According to DFT-r2SCAN, a neutral copper vacancy (V<sub>Cu</sub>) in Cr-Cu-Al compound CrCuAl [P4/nmm] (24-atom host supercell) has a density of states within about 0.4 eV of the Fermi level of 0.438 states/eV per atom.
According to DFT-r2SCAN, BiAgOSe (101) [P4/nmm] (7.3 Å thick) has a calculated smallest direct gap of 0.632 eV.
According to DFT-HSE06, a (100)-oriented surface of cesium magnesium chloride (Cs<sub>2</sub>MgCl<sub>4</sub>) [I4/mmm] (10.1 Å thick) has an ionization energy of 6.52 eV.
According to HSEsol, a (100)-oriented surface of Rh-Cu compound Rh<sub>3</sub>Cu<sub>7</sub> [C2/m] (12.9 Å thick) (remark: doubtful) has a density of states within about 0.2 eV of the Fermi level of 0.611 states/eV per atom.
At the DFT-r2SCAN level, substitutional silicon on the copper site (Si<sub>Cu</sub>) in L10 CuAu (1 in every 16 substituted) shows a density of states within about 0.4 eV of the Fermi level of 0.293 states/eV per atom.
According to DFT-HSE06, a neutral V-on-Ti antisite (site 2 of 4) in ZrTi4VN6 [P1] (36-atom cell, from the pure elements) (remark: doubtful: it includes the strain energy of another functional's geometry) has a defect formation energy of 1.40 eV.
At the DFT-r2SCAN level, a (110)-oriented surface of Mn-Fe-Al compound MnFe<sub>4</sub>Al<sub>3</sub> [P4/mmm] (7.9 Å thick) shows a net moment of 1.73 μB/atom.
At the DFT-r2SCAN level, scandium silver germanide (ScAgGe) [P-62m] shows a density of 6.791 g/cm³, a mean distance to the nearest neighbour of 2.703 Å, a lattice constant a of 6.882 Å, a lattice constant c of 4.033 Å and a mean distance from Ag to its 12 nearest neighbours of 2.961 Å. As measured, it has a = 6.865 Å (Guinier powder X-ray diffraction).
According to DFT-r2SCAN, a neutral nickel-on-gold antisite (Ni<sub>Au</sub>) in Ni-Au compound Ni<sub>7</sub>Au<sub>2</sub> [P-31m] (27-atom host supercell) has a density of states within about 0.4 eV of the Fermi level of 1.167 states/eV per atom, a spin polarisation near the Fermi level of -72.11 %, a net spin moment of the cell of 16.94 μB and a largest spin moment on one atom of 0.862 μB.
At the DFT-HSE06 level, substitutional nickel on the titanium site (Ni<sub>Ti</sub>) (15-fold site) in D88 Ti<sub>5</sub>Si<sub>3</sub> (1 in every 20 substituted) (remark: doubtful: it includes the strain energy of another functional's geometry) shows a substitution energy of 1.74 eV.
According to OFR2, a neutral Au vacancy in ScNi4Au [F-43m] (24-atom cell, from the pure elements) (remark: doubtful: it includes the strain energy of another functional's geometry) has a defect formation energy of 2.24 eV.
At the DFT-r2SCAN level, ordered Rb<sub>0.5</sub>K<sub>0.5</sub>LiSe [P4mm] shows a lattice constant a of 4.553 Å and a lattice constant c of 7.403 Å.
According to DFT-HSE06, substitutional tantalum on the tungsten site (Ta<sub>W</sub>) in strontium tungsten gallium oxide (SrWGaO<sub>5</sub>) [C2/c] (1 in every 4 substituted) (remark: doubtful: it includes the strain energy of another functional's geometry) has a substitution energy of -3.88 eV.
At the DFT-PBEsol level, the Ti-Pd compound Ti<sub>5</sub>Pd [Cmmm] shows a calculated band gap of 0.00 eV.
At the DFT-HSE06 level, Y substituting for Sc in a sheet of Sc2Se3 (1 in 14) shows a calculated widest gap near the Fermi level of 2.398 eV and a calculated gap between filled and empty levels of 2.398 eV.
At the MS0 level, tantalum titanium vanadium carbide (Ta<sub>3</sub>TiV<sub>2</sub>C<sub>6</sub>) [P3m1] shows a density of states within about 0.4 eV of the Fermi level of 0.388 states/eV per atom.